First-principles data

Task: estimate the r2SCAN+rVV10 result for tetragonal MoAs2 [I4/mmm, No. 139].
Answer: volume per atom 16.0 A^3/atom
In experiments on MoAs2 (C2), the volume is 16.77 Å³/atom (diffraction).

Task: estimate the DFT (r2SCAN) result for Hf3Si4C3Ge4 [R3m].
Answer: electronic DOS in a window of about ±0.4 eV centered on the Fermi energy 0.376 states/eV per atom

Task: estimate the rev-vdW-DF2 result for orthorhombic MgGeO2 [Cmc2_1, No. 36] (+1.5% uniaxial strain along [010]).
Answer: lattice parameter a 4.278 Å, unit cell dimension b 4.578 Å, unit cell dimension c 9.907 Å, crystallographic density Dx 4.414 g/cm3, mean distance to the closest neighbouring atom 1.942 Å and distance from germanium to the closest atom in its first coordination shell 1.907 Å

Task: estimate the DFT (PBEsol) result for tetragonal TaTiRu2 [P4/mmm, No. 123] (-1.5% biaxial strain in the (100) plane).
Answer: electronic DOS in a window of about ±0.2 eV centered on the Fermi energy 0.766 states/eV per atom, strain energy 7.134 meV per atom and average in-plane stress (σxx + σyy)/2 (tensile > 0) -4.512 GPa

Q: What does DFT (LDA) give for Ga5Al3S8 [P3m1] (on the lattice of Ga5Al3Se8)?
A: The theoretical minimum direct energy gap is 1.039 eV.

Task: estimate the MACE-MPA-0 (machine-learned potential) result for tetragonal EuPbTi2O6 [I-42m, No. 121].
Answer: E_f -2.88 eV per atom

Q: What does DFT (r2SCAN) give for cubic ErGa3 [Pm-3m, No. 221] (at 5 GPa)?
A: The electronic DOS in a window of about ±0.2 eV centered on the Fermi energy is 1.915 states/eV per atom, the mean Fermi speed is 1.638 10⁵ m/s, the spin polarisation of the electronic states near the Fermi level is -83.71 % and the largest local spin magnetic moment μ_spin is 2.684 μB.

Q: What does DFT (PBE) give for tetragonal La2MnCoGa2 [P4/nmm, No. 129]?
A: The volume per atom is 22.1 A^3/atom.

Task: estimate the DFT (PBEsol) result for monoclinic SbGaNP [Pm, No. 6] (+1.5% uniaxial strain along [001], other dimensions held).
Answer: mean distance to the closest neighbouring atom 2.128 Å, distance from nitrogen to the closest atom in its first coordination shell 1.867 Å and largest N–ligand distance in the first coordination shell 2.309 Å

Task: estimate the DFT (PBEsol) result for orthorhombic VMoGeSi3 [Amm2, No. 38] (at 1.5 GPa).
Answer: theoretical VBM–CBM gap 0.00 eV

Task: estimate the PET-OMat-S (machine-learned potential) result for trigonal Fe2Co7Pt [P3m1, No. 156] (remark: without LO-TO splitting).
Answer: maximum zone-center phonon frequency (no LO-TO splitting) 277 cm-1

Task: estimate the DFT (PBE) result for TiSiO4 [P2] (+1% biaxial strain in the (010) plane).
Answer: strain energy 0.457 meV per atom and average in-plane stress (σxx + σyy)/2 (tensile > 0) 0.802 GPa

Q: What does DFT (PBEsol) give for ScNbO4 [P-4m2] (at 10 GPa)?
A: The theoretical minimum direct energy gap is 2.195 eV.
In the lab, ScNbO4 (monoclinic wolframite-type, P2/c) at ambient pressure shows a band gap of 4.8 eV (powder, UV-vis diffuse reflectance).

Q: What does PET-OMat-S (machine-learned potential) give for monoclinic Nb3Si3C5 [Cm, No. 8]?
A: The lowest ω_opt(Γ) (< 0 if imaginary) is 142.6 cm-1.

Q: What does DFT (r2SCAN) give for Co3Ni3Sn4S4 [Cm] (-1.6% biaxial strain in the (001) plane)?
A: The electronic DOS in a window of about ±0.4 eV centered on the Fermi energy is 0.554 states/eV per atom.

Q: What does HSE06@PBE give for α-quartz SiO2 [P3_221, No. 154]?
A: The theoretical minimum direct energy gap is 7.833 eV.
Experimentally, SiO2 (P42/mnm) has an optical gap of 8.75 eV (single crystal, 290 K, optical absorption threshold).

Q: What does DFT (PBE) give for monoclinic Hf3Si3N8 [Pm, No. 6]?
A: The crystallographic density Dx is 6.382 g/cm3, the mean distance to the closest neighbouring atom is 1.828 Å, the lattice parameter a is 8.171 Å, the unit cell dimension b is 3.169 Å, the unit cell dimension c is 8.228 Å and the angle β between the conventional lattice vectors a and c is 116.7 °.

Q: What does DFT (PBE) give for hexagonal ordered CsZnCl1.5Br1.5 [P-6m2, No. 187] (+2.4% biaxial strain in the (10-10) plane, other dimensions held)?
A: The mean distance to the closest neighbouring atom is 2.818 Å, the distance from zinc to the closest atom in its first coordination shell is 2.502 Å and the largest Zn–ligand distance in the first coordination shell is 2.673 Å.

Q: What does PW91 give for B1 LaS?
A: The volume per atom is 25.7 A^3/atom.
In experiments on LaS (Fm-3m), the volume is 24.24 Å³/atom (diffraction).

Task: estimate the DFT (PBEsol) result for SnSi3 [R-3m] (on the lattice of GeSi3) (remark: without LO-TO splitting).
Answer: maximum zone-center phonon frequency (no LO-TO splitting) 554 cm-1

Q: What does DFT (PBE) give for Th3P4-type Hf3N4?
A: The harmonic mean of the directional hole effective masses is 0.508 m0.

Q: What does DFT (PBE) give for PdAg3 [I4/mmm] (+1.5% uniaxial strain along [001])?
A: The electronic DOS in a window of about ±0.2 eV centered on the Fermi energy is 0.298 states/eV per atom, the mean Fermi speed is 9.873 10⁵ m/s, the strain energy is 0.624 meV per atom and the uniaxial stress (tension positive) is 0.785 GPa.

Task: estimate the hybrid DFT (HSE06) result for tetragonal CaF2 [P4_2/mnm, No. 136].
Answer: theoretical VBM–CBM gap 8.84 eV
When CaF2 (Fm-3m) is measured, the band gap is 11.8 eV.

Q: What does MACE-MPA-0 (machine-learned potential) give for trigonal TaSi5C6 [P3m1, No. 156]?
A: The lowest ω_opt(Γ) (< 0 if imaginary) is 75.45 cm-1.

Task: estimate the SevenNet-l3i5 (machine-learned potential) result for NiPdSi2 [P21/m].
Answer: E_f -0.50 eV per atom

Q: What does DFT (PBE) give for hexagonal FeNiGe [P6_3/mmc, No. 194] (+2.4% biaxial strain in the (11-20) plane)?
A: The volume per atom is 12.5 A^3/atom.

Task: estimate the DFT (PBEsol) result for orthorhombic SnGeSi [Imm2, No. 44] (+1% uniaxial strain along [100]).
Answer: strain energy 0.602 meV per atom and uniaxial stress (tension positive) 0.874 GPa

Q: What does DFT (PBEsol) give for cubic ordered Ta0.5Nb0.5Co2 [F-43m, No. 216] (spins alternating (001) planes)?
A: The electronic DOS in a window of about ±0.2 eV centered on the Fermi energy is 1.538 states/eV per atom, the largest local spin magnetic moment μ_spin is 0.000 μB and the relative energy (reference: run with ferromagnetic initial moments) is 0.69 meV per Co atom.

Task: estimate the vdW-DF2 result for orthorhombic ordered Ba0.5Sr0.5Hf0.5Zr0.5O3 [Pmmm, No. 47].
Answer: volume per atom 15.4 A^3/atom

Q: What does r2SCAN+rVV10 give for orthorhombic Pb2BiTaO6 [Pmm2, No. 25] (remark: doubtful)?
A: The harmonic mean of the directional hole effective masses is 1.367 m0.

Q: What does r2SCAN+SOC give for hexagonal GaBP2 [P-6m2, No. 187]?
A: The me* is 0.14 m0.

Q: What does DFT (PBE) give for tetragonal TiTaO4 [I-4m2, No. 119] (-2% uniaxial strain along [100])?
A: The unit cell dimension c is 9.998 Å, the crystallographic density Dx is 6.373 g/cm3, the mean distance to the closest neighbouring atom is 1.984 Å, the distance from oxygen to the closest atom in its first coordination shell is 1.972 Å, the largest O–ligand distance in the first coordination shell is 2.136 Å and the mean ε_trans is 0.990 %.